First-principles data

2H-silver cobalt oxide by DFT-HSE06 → ω_max(Γ) in HSE06 without LO-TO splitting 713 cm-1, Raman scattering efficiency of the strongest peak above 50 cm⁻¹ (HSE06) 208.8 10⁻⁹ per cm and steradian, total Raman dS/dΩ (HSE06, non-LO modes with ω > 50 cm⁻¹) 338.2 10⁻⁹ per cm and steradian, fraction of the total integrated Raman intensity in the strongest peak (HSE06) 62 %, frequency of the highest-intensity Raman-active mode at the HSE06 level 517 cm-1
α-copper(II) iodate by DFT-HSE06 → ω_max(Γ) in HSE06 without LO-TO splitting 841 cm-1, band strength A of the most intense infrared absorption with the HSE06 hybrid functional 1170 km/mol per formula unit, volume-normalised total infrared band strength at the HSE06 level 37.53 km/mol per Å³, HSE06 IR intensity ratio I_max/ΣI 23 %, ν (strongest IR line, HSE06) 764 cm-1
SrI2 (space group Pbca) by HSE06+D3 → ω_max(Γ) in HSE06 without LO-TO splitting 151 cm-1, Raman scattering efficiency of the strongest peak above 50 cm⁻¹ (HSE06) 21.1 10⁻⁹ per cm and steradian, fraction of the total integrated Raman intensity in the strongest peak (HSE06) 21 %, total Raman dS/dΩ (HSE06, non-LO modes with ω > 50 cm⁻¹) 98.2 10⁻⁹ per cm and steradian, frequency of the highest-intensity Raman-active mode at the HSE06 level 50 cm-1
Cd6 Fe1 O8 (space group I4/mmm, #139) by DFT-HSE06 → ω_max(Γ) in HSE06 without LO-TO splitting 551 cm-1, band strength A of the most intense infrared absorption with the HSE06 hybrid functional 2713 km/mol per formula unit, volume-normalised total infrared band strength at the HSE06 level 47.37 km/mol per Å³, HSE06 IR intensity ratio I_max/ΣI 29 %, ν (strongest IR line, HSE06) 353 cm-1
orthorhombic germanium monosulfide (space group Pnma, #62) by HSE06+D3 → ω_max(Γ) in HSE06 without LO-TO splitting 345 cm-1, HSE06 IR intensity ratio I_max/ΣI 38 %, band strength A of the most intense infrared absorption with the HSE06 hybrid functional 407 km/mol per formula unit, volume-normalised total infrared band strength at the HSE06 level 25.29 km/mol per Å³, ν (strongest IR line, HSE06) 223 cm-1
Na2AlF5 (space group Cmcm) by DFT-HSE06 → ω_max(Γ) in HSE06 without LO-TO splitting 718 cm-1, band strength A of the most intense infrared absorption with the HSE06 hybrid functional 472 km/mol per formula unit, volume-normalised total infrared band strength at the HSE06 level 17.10 km/mol per Å³, HSE06 IR intensity ratio I_max/ΣI 25 %
strontianite (strontium carbonate) by HSE06+D3 → ω_max(Γ) in HSE06 without LO-TO splitting 1614 cm-1, HSE06 IR intensity ratio I_max/ΣI 39 %, band strength A of the most intense infrared absorption with the HSE06 hybrid functional 1194 km/mol per formula unit, volume-normalised total infrared band strength at the HSE06 level 48.04 km/mol per Å³, ν (strongest IR line, HSE06) 1511 cm-1 [experimental value: highest zone-centre phonon 1546 cm⁻¹ (298 K, Raman spectroscopy)]
orthorhombic perovskite yttrium cobaltite by DFT-HSE06 → ω_max(Γ) in HSE06 without LO-TO splitting 704 cm-1, Raman scattering efficiency of the strongest peak above 50 cm⁻¹ (HSE06) 83.1 10⁻⁹ per cm and steradian, total Raman dS/dΩ (HSE06, non-LO modes with ω > 50 cm⁻¹) 285.3 10⁻⁹ per cm and steradian, fraction of the total integrated Raman intensity in the strongest peak (HSE06) 29 %
Ag2SiP2 (space group I-42d) by DFT-HSE06 → ω_max(Γ) in HSE06 without LO-TO splitting 520 cm-1
ilmenite-type MnSnO3 (space group R-3) by DFT-HSE06 → ω_max(Γ) in HSE06 without LO-TO splitting 631 cm-1, band strength A of the most intense infrared absorption with the HSE06 hybrid functional 1001 km/mol per formula unit, volume-normalised total infrared band strength at the HSE06 level 55.89 km/mol per Å³, HSE06 IR intensity ratio I_max/ΣI 30 %
Ga1 In1 N2 (space group I4̄2d, #122) by HSE06+D3 → ω_max(Γ) in HSE06 without LO-TO splitting 682 cm-1, Raman scattering efficiency of the strongest peak above 50 cm⁻¹ (HSE06) 142.1 10⁻⁹ per cm and steradian, fraction of the total integrated Raman intensity in the strongest peak (HSE06) 41 %, total Raman dS/dΩ (HSE06, non-LO modes with ω > 50 cm⁻¹) 349.7 10⁻⁹ per cm and steradian
Sr2La2Cr3MoO12 (space group C2/m) by DFT-HSE06 → ω_max(Γ) in HSE06 without LO-TO splitting 832 cm-1, band strength A of the most intense infrared absorption with the HSE06 hybrid functional 3145 km/mol per formula unit, volume-normalised total infrared band strength at the HSE06 level 97.83 km/mol per Å³, HSE06 IR intensity ratio I_max/ΣI 14 %
Pb4SnS5 (space group R-3m) by DFT-HSE06 → ω_max(Γ) in HSE06 without LO-TO splitting 240 cm-1
Ba2 Bi1 O6 Y1 (space group C2/m, #12) by DFT-HSE06 → ω_max(Γ) in HSE06 without LO-TO splitting 706 cm-1, band strength A of the most intense infrared absorption with the HSE06 hybrid functional 1103 km/mol per formula unit, volume-normalised total infrared band strength at the HSE06 level 53.72 km/mol per Å³, HSE06 IR intensity ratio I_max/ΣI 13 %, ν (strongest IR line, HSE06) 553 cm-1
Al1 Ga1 Sb2 (space group P4̄m2, #115) by DFT-HSE06 → ω_max(Γ) in HSE06 without LO-TO splitting 333 cm-1, band strength A of the most intense infrared absorption with the HSE06 hybrid functional 306 km/mol per formula unit, volume-normalised total infrared band strength at the HSE06 level 5.64 km/mol per Å³, HSE06 IR intensity ratio I_max/ΣI 47 %, ν (strongest IR line, HSE06) 314 cm-1
Ag2 Ge1 Mg1 Te4 (space group I4̄2m, #121) by DFT-HSE06 → ω_max(Γ) in HSE06 without LO-TO splitting 252 cm-1, band strength A of the most intense infrared absorption with the HSE06 hybrid functional 701 km/mol per formula unit, volume-normalised total infrared band strength at the HSE06 level 4.50 km/mol per Å³, HSE06 IR intensity ratio I_max/ΣI 61 %, ν (strongest IR line, HSE06) 213 cm-1